DFT results

K₂PbSe₂O₈ (R3̄m), -1.6% biaxial strain in the (11-20) plane | PBEsol+D3 | calculated band-gap energy: 2.8 eV
MgVO₂ (C2/m), +2% uniaxial strain along [100], other dimensions held | PBEsol+U | calculated band-gap energy: 1.5 eV
ScCdPd4 (F-43m) | PBEsol+DMFT | calculated band-gap energy: 0.0 eV
W₄AlC₂As (P6̄m2) | HSE06 | calculated band-gap energy: 0.0 eV
HfSe (P6₃/mmc), on the lattice of TiSe | HSE06 | calculated band-gap energy: 0.0 eV
ZrGe₂S₂Se₄ (C2), on the lattice of ZrHf2S2Se4 | HSE06 (remark: doubtful) | calculated band-gap energy: 0.5 eV
WGa₂ (Cmcm), on the lattice of WAl2 | MS-B86bl | calculated band-gap energy: 0.0 eV
ZrTi3Mo6Cr2 (R3m) | PBEsol | calculated band-gap energy: 0.0 eV
Ca₄Co (Pm3̄m) | HSE06 | calculated band-gap energy: 0.0 eV
WV (Fd3̄m) | HSE06 | calculated band-gap energy: 0.0 eV
1T-HfSe₂ (P3̄m1), +2.4% shear strain between [1-100] and [11-20] | LDA | calculated band-gap energy: 0.0 eV; vs lab value: unstrained HfSe2 (1T octahedral layered, P-3m1): band gap 1.13 eV
TaPd₃ (P6₃/mmc) | HSE06 | calculated band-gap energy: 0.0 eV
RbLiHgTe₂ (I4̄m2) | PBEsol | calculated band-gap energy: 0.6 eV
KAgSiF6 (P312), on the lattice of RbAgSiF6 | r²SCAN | calculated band-gap energy: 3.8 eV
orthorhombic perovskite BiInO₃ (Pna2₁), +2.4% biaxial strain in the (001) plane | WC | calculated band-gap energy: 2.8 eV
AgGaSTe (I212121) | HSE06 | calculated band-gap energy: 1.6 eV
HfMo₂N₂ (Immm), on the lattice of HfTi2N2 | HISS+SOC | calculated band-gap energy: 0.0 eV
TiAg5 (P4/mmm), on the lattice of HfAg5 | PBEsol+DMFT | calculated band-gap energy: 0.0 eV
ZrSnO₄ (I4₁md) | GW (G0W0 from HSE06) | calculated band-gap energy: 4.6 eV
SrWO₄ (Cmc2₁) | HSE06 | calculated band-gap energy: 3.1 eV
Sc₂CuAl (Amm2) | HSE06 | calculated band-gap energy: 0.0 eV
K₂Ca₂BiAs (P4mm) | LDA | calculated band-gap energy: 0.9 eV
TaZr₃CN₃ (P4mm) | PBEsol | calculated band-gap energy: 0.0 eV
La6N4SeS (C2/m) | HISS | calculated band-gap energy: 0.0 eV